First-principles data

orthorhombic Al3InPSb3 (space group Pmm2, no. 25) by SOGGA11 → ΔEf -0.22 eV per atom
trigonal W3TaSSe7 (space group P3m1, no. 156), -0.5% uniaxial strain along [11-20] by rev-vdW-DF2 → DOS within ~0.4 eV of EF 0.223 states/eV per atom, E(ε) − E(0) 0.344 meV per atom, uniaxial tensile stress (negative in compression) -0.874 GPa
monoclinic V2NiGe2 (space group C2/m, no. 12), on the lattice of NiTi2Ge2 by DFT (PBEsol) (remark: doubtful: the average over energy may be far from the value at the Fermi level itself, and can even change the other way) → DOS within ~0.2 eV of EF 0.753 states/eV per atom
spinel ZnGa2O4 (space group Fd-3m), -0.8% uniaxial strain along [001] by hybrid DFT (HSE06) (remark: doubtful) → directionally averaged hole effective mass (harmonic mean) 1.486 m_0
cubic AgLaO3 (space group Pm-3m, no. 221) by vdW-DF-cx → cell volume per atom 13.5 Å3/atom
trigonal Rb2Sn2SbBi (space group P3m1, no. 156) by DFT (PBEsol) → single-crystal elastic constant C44 13.52 GPa, polycrystalline Poisson's ratio ν (Hill average) 0.261, isotropic aggregate VP 2.719 km s⁻¹, shear sound speed (polycrystalline) 1.546 km s⁻¹, Debye temperature from elastic constants 151.0 K
PdCu (space group Pnma) by DFT (PBEsol) → ΔEf -0.09 eV per atom [expt.: PdCu (Pm-3m): formation enthalpy = -25.3 kJ/mol]
cubic Ru2Sc (space group Fd-3m, no. 227) by vdW-DF-cx → cell volume per atom 15.9 Å3/atom